{"formula": "Mn3ZnN antiperovskite", "xc": "HSE06", "volume [Å³/atom]": 13.2, "lab value": "volume = 11.88 Å³/atom (diffraction)"}
{"formula": "ordered PbCdS1.5Te0.5", "sg": "Pm", "xc": "optB88-vdW", "volume [Å³/atom]": 30.4}
{"formula": "Mn3AgN", "sg": "P-4m2", "xc": "MACE-MPA-0 (machine-learned potential)", "remark": "doubtful", "volume [Å³/atom]": 12.4, "lab value": "Mn3AgN (Pm-3m): volume = 12.99 Å³/atom (diffraction)"}
{"formula": "ordered Ba0.25Ca0.75Se", "sg": "Cmmm", "xc": "PBEsol", "bulk modulus [GPa]": 48}
{"formula": "ScGaAl2N4", "sg": "P3m1", "case": "at 3 GPa", "xc": "PBEsol", "volume [Å³/atom]": 11.4}
{"formula": "hexagonal MnPtGa", "xc": "LDA", "net magnetic moment [μB/atom]": 1.17, "lab value": "saturation moment per atom = 1.05 μB (Ni2In type, powder, magnetometry)"}
{"formula": "LiMgH3", "sg": "R3c", "case": "+2.25% shear strain between [11-20] and [1-100]", "xc": "LDA", "energy relative to the unstrained cell [meV/atom]": 0.490, "shear stress [GPa]": 0.784}
{"formula": "Y2Ni2Te", "sg": "P-6m2", "case": "(0001) biaxial strain, ε = -1%", "xc": "v2-sregTM", "calculated band gap [eV]": 0.00}
{"formula": "CoPt8", "sg": "I4/mmm", "xc": "r2SCAN", "remark": "doubtful: two programs disagree under PBEsol", "density of states within about 0.2 eV of the Fermi level [states/eV per atom]": 1.036, "largest spin moment on one atom [μB]": 2.339}
{"formula": "ordered MgCdSnSe2.5S0.5", "sg": "Cm", "xc": "mBEEF", "hole mass (harmonic mean over directions) [m_e]": 0.483}
{"formula": "wurtzite beryllium oxide", "sg": "P63mc", "xc": "PBEsol", "volume [Å³/atom]": 6.9, "lab value": "volume = 6.90 Å³/atom (diffraction)"}
{"formula": "CsKSbH", "sg": "P3m1", "xc": "LDA", "calculated smallest direct gap [eV]": 0.939}
{"formula": "MgZrIrIn", "sg": "F-43m", "case": "(001) plane strained biaxially by +3%, remaining dimensions unchanged", "xc": "HSE06", "calculated band gap [eV]": 0.95}
{"formula": "Ba2Au3Ga", "sg": "Pmm2", "xc": "PBEsol", "density of states within about 0.2 eV of the Fermi level [states/eV per atom]": 0.548, "shear modulus (Hill average) [GPa]": 17.75, "Young's modulus (Hill average) [GPa]": 47.71, "Poisson's ratio (Hill average)": 0.344, "longitudinal speed of sound in a polycrystal [km/s]": 2.788, "transverse speed of sound in a polycrystal [km/s]": 1.360}
{"formula": "ScAs3S6", "sg": "R3m", "xc": "r²SCAN+D3(BJ)", "hole mass (harmonic mean over directions) [m_e]": 0.934}
{"formula": "ordered In0.6Al0.4As0.6P0.4", "sg": "R3m", "xc": "PBE0", "calculated band gap [eV]": 1.96}
{"formula": "B2 nickel monoaluminide", "case": "uniaxially strained by +2% along [110]", "xc": "HSE06", "lowest optical phonon at the zone centre (negative if imaginary) [cm⁻¹]": 280.1}
{"formula": "ordered Ga0.5Al0.5Sb", "sg": "P3m1", "xc": "HSE06", "calculated band gap [eV]": 0.79}
{"formula": "ordered Hf0.5Zr1.5Pd", "sg": "P4mm", "case": "8 GPa", "xc": "MS-B86bl", "density of states within about 0.2 eV of the Fermi level [states/eV per atom]": 0.618}
{"formula": "ordered SnS0.4Se0.4Te0.2", "sg": "R3m", "case": "(10-10) biaxial strain, ε = +2.4%", "xc": "PBEsol", "remark": "without LO-TO splitting", "highest zone-center phonon frequency [cm-1]": 205}
{"formula": "IrAgCu2Al4", "sg": "P3m1", "xc": "AM05", "density of states within about 0.2 eV of the Fermi level [states/eV per atom]": 0.236}
{"formula": "MgV2S6", "sg": "C2/m", "case": "(001) biaxial strain, ε = +3%", "xc": "r2SCAN", "remark": "without LO-TO splitting", "highest zone-center phonon frequency [cm-1]": 535}
{"formula": "Ge2Si", "sg": "I-4m2", "case": "[001], [110] shear strain component = +4.5%", "xc": "HSE06", "calculated band gap [eV]": 0.74}
{"formula": "Rb2NaRhI4Br2", "sg": "C2/m", "xc": "HSE06", "calculated band gap [eV]": 2.26}